DFT results

- ZrHfCrSe in Amm2, 1 + 1 superlattice: r²SCAN (remark: doubtful: a missing or small moment may come from starting with too little spin, or none) atomic volume 17.7 Å³/atom
- NiRh2W in I4/mmm, #139: r²SCAN atomic volume 13.4 Å³/atom
- Co3Nb2Si in P63/mmc, #194: r²SCAN atomic volume 12.6 Å³/atom
- HfRuGe in P-6m2: optB88-vdW atomic volume 17.0 Å³/atom
- Ag3Cu3Ti2 in P21/m, #11, 2/2 superlattice: PET-MAD-S 1.6 (machine-learned potential) atomic volume 14.9 Å³/atom
- AlSnTi6 in P-3m1, #164, 2/2 superlattice: r²SCAN atomic volume 17.2 Å³/atom
- InMg2OSr in P4/mmm, #123: r²SCAN atomic volume 20.6 Å³/atom
- NiPtGe4 in P21212, 2 + 2 superlattice: HSE06 atomic volume 16.5 Å³/atom
- tin disulfide (SnS2) in I-42d, #122: SevenNet-0 (machine-learned potential) atomic volume 30.7 Å³/atom
- PSb2Y3 in I4/mmm, #139: PBEsol atomic volume 26.4 Å³/atom
- AlCdGaTi in Pmm2, #25, 2/2 superlattice: PBEsol atomic volume 16.4 Å³/atom
- cubic antiperovskite Ca3OSi: AM05 atomic volume 20.4 Å³/atom; vs experiment: Ca3OSi (Pnma): volume 20.98 Å³/atom (diffraction)